DFT results

Within r²SCAN+U, FeMg7Mo15O56V (space group P1) is found to have a volume of 15 Å³ per atom.
realgar (arsenic monosulfide) was studied in r²SCAN+rVV10, where its volume equals 25 Å³ per atom. As measured, it has a volume of 24.96 Å³/atom (293 K, diffraction).
α-quartz silicon(IV) oxide (space group P3121) (non-spin-polarized) was studied in DFT (r2SCAN), where its volume equals 13 Å³ per atom. Experiment gives SiO2 (P3121) a volume of 12.58 Å³/atom (diffraction).
Within DFT (r2SCAN), ScRhSb (space group F-43m) is found to have a volume of 21 Å³ per atom.
Within DFT (r2SCAN), F6GaNi (space group R-3) is found to have a volume of 11 Å³ per atom.
ZrIrSi (space group Pnma) was studied in DFT (r2SCAN), where its volume equals 16 Å³ per atom.
Ge5Ru3Sm2 (space group P4/mnc) was studied in DFT (r2SCAN), where its volume equals 18 Å³ per atom. Measurements on it find a volume of 17.42 Å³/atom (298 K, diffraction).
BBaS3 (space group P21/c) was studied in DFT (r2SCAN), where its volume equals 26 Å³ per atom.
Within r²SCAN+rVV10, Bi3GaS6 (space group Cmc21) is found to have a volume of 24 Å³ per atom.
Within DFT (r2SCAN), In3Pd5 (space group Pbam) is found to have a volume of 17 Å³ per atom. As measured, it has a volume of 16.35 Å³/atom (diffraction).
Within DFT (r2SCAN), B2CuRh5Sc2 (space group P4/mbm) is found to have a volume of 13 Å³ per atom.
Mg2TeO5 (space group C2/c) was studied in DFT (r2SCAN), where its volume equals 11 Å³ per atom.